First-principles data

Compound & Symmetry & Case & Functional & Atomic volume [A^3/atom] & observed \\
\hline
ordered SrPdSb₀.₇₅As₀.₂₅ & Imm2 & - & optB88-vdW & 27.1 & - \\
intermetallic HgCu₄ & I4/m & uniaxially strained by +2% along [110] & SG4 & 13.2 & - \\
ordered Sn₀.₂₅Ge₀.₇₅ & P4̄m2 & - & GFN1-xTB (tight binding) & 26.1 & - \\
intermetallic Ti₂NbIr & Ama2 & - & GAM & 16.2 & - \\
Sn4Si3Ge3 & Cm & - & HSE06 & 26.3 & - \\
intermetallic LaRuSn₃ & I4mm & - & revTPSS & 24.6 & LaRuSn3 (Pm-3n): volume 23.34 Å³/atom (diffraction) \\
ordered Zr₁.₅Ti₀.₅N₂O & Cm & - & MACE-MPA-0 (machine-learned potential) & 13.5 & - \\
Al₂Ga₂N₃As & P3m1 & +3% equibiaxial strain in (0001) & PET-MAD-S 1.6 (machine-learned potential) & 13.7 & - \\
intermetallic Cu₃Sn & I4/mmm & - & MACE-MPA-0 (machine-learned potential) & 14.4 & Cu3Sn (Cmcm): volume 14.29 Å³/atom (293 K, diffraction) \\
MgZrZn & P4/nmm & - & r2SCAN & 19.5 & - \\
Cs2Cd2SnTe4 & C2/m & -2% uniaxial strain along [100] & PBEsol & 36.4 & - \\
zinc selenide & - & - & TM & 22.3 & volume 22.55 Å³/atom (diffraction) \\